Calculated properties

## yttrium oxytelluride in #139
HSE06 results
volume: 19.0 Å³/atom

## SrGaAlS4 in P4/nbm
LDA results
volume: 22.2 Å³/atom

## K2CaGe2S4 in C2/m
SevenNet-0+D3(BJ) (machine-learned potential) results
volume: 24.1 Å³/atom

## La<sub>3</sub>Pb<sub>2</sub>Ga in #164
PBEsol results
volume: 29.5 Å³/atom

## Ni<sub>2</sub>AuSn<sub>2</sub> in #156, under 6 GPa pressure
HSE12 results
volume: 16.0 Å³/atom

## Sc<sub>2</sub>InN<sub>3</sub> in #71, +3% uniaxial strain parallel to [100]
MS0 results
volume: 12.1 Å³/atom

## RaBaSe2 in R-3m
rSCAN results
volume: 38.3 Å³/atom

## rocksalt lead(II) selenide
HSE06 results
volume: 29.4 Å³/atom
expt.: volume = 28.45 Å³/atom (120 K, diffraction)